With MACE-MPA-0 (machine-learned potential), we obtain for Ag$_2$HgGeTe$_4$ (I$\bar{4}$, #82) (+0.75% biaxial strain in the (001) plane) a volume of 33.8 Å³ per atom. Calculations on cadmium mercury zinc sulfide (CdHg$_2$ZnS$_4$) (Cm, #8) (-0.5% uniaxial strain along [100]) with Stillinger-Weber (force field) yield a volume of 23.6 Å³ per atom. Calculations on NiAs-type BaO with PET-OMAD-S+D3(BJ) (machine-learned potential) yield a volume of 19.5 Å³ per atom. Calculations on Ce$_4$Mn$_4$SiGe$_3$ (I4mm, #107) (at 20 GPa) with HISS yield a volume of 16.3 Å³ per atom. Calculations on Ca2PtRh3 (R-3m) with HSE06 yield a volume of 17.8 Å³ per atom. With r2SCAN, we obtain for the Nb-Cu compound NbCu (Pmmn, #59) a volume of 15.1 Å³ per atom. With r2SCAN+rVV10, we obtain for the Ta-Au compound TaAu$_3$ (P4/mmm, #123) a volume of 17.3 Å³ per atom. Calculations on Co$_2$SbAsS$_2$ (P2$_1$, #4) (+1% uniaxial strain along [001]) with HSE06 yield a volume of 15.5 Å³ per atom. With HSE06, we obtain for Li$_6$PN (P$\bar{6}$m2, #187) (1 + 1 superlattice) a volume of 11.5 Å³ per atom. With r2SCAN, we obtain for Zn$_3$TeS$_2$ (I2$_1$2$_1$2$_1$, #24) a volume of 20.3 Å³ per atom. With r2SCAN, we obtain for SrNiSeO$_6$ (P312, #149) a volume of 12.3 Å³ per atom. With HSE06, we obtain for CaMg2Ag2 (I4/mmm) a volume of 23.9 Å³ per atom. With r2SCAN, we obtain for rocksalt SnTe (Fm$\bar{3}$m, #225) (-1% biaxial strain in the (111) plane) a volume of 32.0 Å³ per atom. When unstrained SnTe (Fm-3m) is measured, the volume is 31.11 Å³/atom (diffraction). Calculations on BaPdRhGe2 (I-4m2) with optB86b-vdW (remark: doubtful: it relaxed to a cell whose proportions differ from the given one's by over 8%) yield a volume of 21.4 Å³ per atom. Calculations on calcium aluminum oxide (CaAl$_2$O$_4$) (P2$_1$/m, #11) (+1.2% uniaxial strain along [100]) with rigid-ion Morse (force field) yield a volume of 10.3 Å³ per atom. Experiment gives unstrained CaAl2O4 (P21/c) a volume of 12.76 Å³/atom (diffraction). With r2SCAN+rVV10, we obtain for Y$_2$ScRh$_3$Ni$_3$In$_3$ (Imm2, #44) a volume of 16.8 Å³ per atom.